First-principles data

formula  case  experimental value  method  remark  result
amorphous SrTiO3  reaction Ti-O + H2O → Ti-OH + H-O of one molecule with one Ti-O bond, at one 1.87 Å bond picked as typical, with the attacked Ti bonded to 4 O, and the leaving O to 2 Ti and 2 Sr at angles of 89°, 91° and 136° to the bond  -  rev-vdW-DF2 on r2SCAN+rVV10 geometries  barely checked against measurements; a learned potential made the glass; other bonds change too; probably about 0.2 eV too low, to judge by coupled cluster on molecules; the search is unsure in glasses with a metal; includes the molecule's move from another atom, where it may react more easily; leaves out any barrier to the bond's final parting; a higher saddle may lie on the way  activation barrier ΔE‡ referenced to the molecule's most stable precursor state at the bond 0.40 eV
clean TiN (100) facet  reaction Ru(tmm)(CO)3 → Ru(tmm)(CO)2* + CO* (Ru(tmm)(CO)3 = tricarbonyl(trimethylenemethane)ruthenium) at a full inhibitor layer of N,N-dimethylaniline (bound by PhNMe2 → C8H10N* + ½ H2; 2.2 per nm²), less one molecule per cell,, A = 1.78 nm², P = 10 Pa  -  transition-state theory on rev-vdW-DF2//r2SCAN+rVV10  not checked against measurements; its electronic state is in doubt; with estimated vibrations  Arrhenius activation energy referenced to the adsorbed state at 250 °C 0.49 eV; log k (base 10, k in s⁻¹) for the surface reaction from the adsorbed state at 250 °C 8.3; common logarithm of the rate coefficient for the reverse process (per second) at 250 °C 9.9; lg(rf / s⁻¹) per site, reverse reaction excluded, T = 250 °C 1.0
bare (10-10) face of hexagonal wurtzite ZnO  ligand transfer O* + BF3 → O-BF2* + F*, which hands F to a top Zn atom (originally bonded to 3 O), 1.34 nm² surface cell  -  ωB97M-V//r2SCAN+rVV10  not checked against measurements  adsorption energy before reaction (negative if bound) -1.96 eV; product energy with respect to the separated reactants -1.58 eV
reaction Rh(acac)(cod)* → Rh(acac)* + cod* on Rh(111) precovered with 10.2 Si per nm²  1.57 nm² cell, acac: acetylacetonate, cod: 1,5-cyclooctadiene  -  RPBE//rev-vdW-DF2  a bond is so stretched that an adsorbate may be little more than its pieces; an adsorbed state may be short-lived; the barrier may be far too high, as the path may not begin at the reactant's lowest pose; the surface itself rearranges; only an estimate, as no saddle converged  Ea from the adsorbed reactant 1.75 eV
OH-terminated α-Al2O3(0001) with 15.3 bridging OH nm⁻²  band of the O-H stretch of hydrogen-bonded OH bonded to two Al (mixed with the O-H stretch of weakly hydrogen-bonded OH bonded to two Al; the highest in wavenumber of 3 such; one mode per cell) at the reacting site after the step O-H* + SiMe3Cl → O-SiMe3* + HCl, cell area 1.4 nm²  -  rev-vdW-DF2  the product may have lower forms  bond length averaged over the stretching bonds 0.968 angstrom
amorphous InGaZnO4 with a low mass density of 4.75 g cm⁻³  O atom (bonded to 1 In, 1 Ga and 1 Zn; 2.75 Å from the defect) at interstitial H (charge -1; as a hydroxyl; nearest metals Zn at 2.6 Å, In at 2.7 Å, Ga at 2.7 Å, Zn at 2.8 Å and Ga at 2.9 Å)  -  HSE06 on r2SCAN geometries  such values missed their lab check; a learned potential made the glass; metals trap two of the electrons, and in HSE06 such forms are almost never as stable as charge +1; includes a lasting rearrangement of the glass  electric quadrupole coupling constant C_Q of the O-17 nucleus 4.54 MHz
a-In-Ga-O (cation ratio In:Ga = 2:1)  Ga atom (bonded to 6 O at 1.94 to 2.11 Å), melt-quench model no. 2, without defects  -  HSE06 on r2SCAN geometries  such values missed their lab check; a learned potential made the glass  quadrupole interaction constant C_Q of the ⁷¹Ga nucleus 18.0 MHz
orthorhombic tantalum(V) nitride  -  formation enthalpy -849.8 kJ/mol, or -1.101 eV/atom (powder, high-temperature oxide melt drop solution calorimetry)  optB88-vdW//rev-vdW-DF2  not checked against measurements  formation energy per atom -1.2 eV per atom
SiH3(NMe2) adsorbed on bare rutile TiO2(110)  undissociated, 0.87 molecules/nm²  -  RPBE-D3//r2SCAN+rVV10  not checked against measurements; depends on the slab's thickness; at best metastable, as a reacted form is lower in r2SCAN+rVV10  binding energy to the surface (negative if bound) -1.08 eV
an isolated pair of neutral Mg and Cd atoms  lowest electronic state found, spin-unrestricted  -  scalar-relativistic LDA  unlike r2SCAN's  2M_S at R = 0.45 Å 0.00; 2M_S at R = 1.5 Å 0.00; 2M_S at R = 1.6 Å 0.00
amorphous In-Ga-Zn oxide (In:Ga:Zn = 5:1:3)  Zn atom (bonded to 3 O; to 4 O without the defect; 1.90 Å from the defect) at an O vacancy holding one H (charge -1; as H on metal; the missing O was bonded to 1 Ga and 2 Zn; nearest metals In at 1.6 Å, In at 1.8 Å, Zn at 1.9 Å, Zn at 3.5 Å and In at 3.6 Å)  -  r²SCAN  such values missed their lab check; a learned potential made the glass; it may ionize in a larger cell; metals trap two of the electrons, and in HSE06 such forms are almost never as stable as charge +1  QCC C_Q for Zn-67 43.0 MHz; EFG asymmetry parameter η 0.57
CH2C(C)C(C)CH2O + O → CH2C(C)C(C)CHO + OH reaction with all species adsorbed on Ru(0001)  -  -  harmonic transition-state theory on optB88-vdW//rev-vdW-DF2  the same calculation in rev-vdW-DF2 missed its lab check on barriers  200 °C forward rate constant per site at unit coverages, log10(k/s⁻¹) -4.5; 300 °C forward rate constant per site at unit coverages, log10(k/s⁻¹) -1.3; 400 °C forward rate constant per site at unit coverages, log10(k/s⁻¹) 0.9; common logarithm of the rate constant of the back reaction in s⁻¹ per site, at 300 °C and unit coverages 2.2